rhombohedral AlGa₂InS₆ [#146]
functional: DFT (PBEsol)
average electron effective mass: 0.11 m₀

tetragonal CaO₄Sr [#97]
functional: HSE06 hybrid DFT
calculated direct band gap: 4.958 eV

monoclinic Bi₂GeSnTe₅ [#8]
functional: PET-MAD-S 1.6 (machine-learned potential)
volume per atom: 34.3 Å^3/atom

Hg3S2Se [R3]
functional: Stillinger-Weber (force field)
volume per atom: 26.1 Å^3/atom

LiSi2N3 [Cmc21], +2.25% shear strain between [100] and [001]
functional: PET-OMat-S (machine-learned potential)
strain energy Es: 1.656 meV per atom
τ_shear: 2.354 GPa

monoclinic AlGa₂InO₆ [#8]
functional: DFT (PBEsol)
formation energy per atom: -2.11 eV/atom

trigonal Se₂V [#164], [112̄0], [11̄00] shear strain component = +6.75%
functional: DFT (PBE)
calculated E_gap: 0.00 eV

AlB2-type WB2 [P6/mmm]
functional: DFT (PBEsol)
single-crystal elastic constant C13: 278.7 GPa
single-crystal elastic constant C33: 410.6 GPa
single-crystal elastic constant C44: 146.6 GPa

monoclinic Ge₃Ni₂Pd₂Si [#6], +3.6% (001) biaxial strain
functional: DFT (PBE)
cell length a: 5.849 Å
b-axis length: 3.595 Å
length of lattice vector c: 5.796 Å
ρ: 7.851 g cm⁻³
mean distance to the closest neighbouring atom: 2.407 Å
shortest bond length from Ge to its first coordination sphere: 2.373 Å

β-Fe₂O₅P [#141], -1% [110] uniaxial strain
functional: PET-OMat-S (machine-learned potential)
remark: doubtful: this method may have relaxed the cell to another structure than the given one
volume per atom: 11.5 Å^3/atom
expt.: unstrained Fe2O5P (I41/amd): volume 11.13 Å³/atom (17 K, diffraction)

HfS₄Ti, two-dimensional crystal, isotropic in-plane strain of +2%
functional: revTPSS
conduction band minimum below the vacuum level: 5.64 eV

R8 Si [#148], at p = 2.5 GPa
functional: PET-OMAD-S (machine-learned potential)
volume per atom: 17.1 Å^3/atom
expt.: Si (Fd-3m) at ambient pressure: volume 20.02 Å³/atom (diffraction)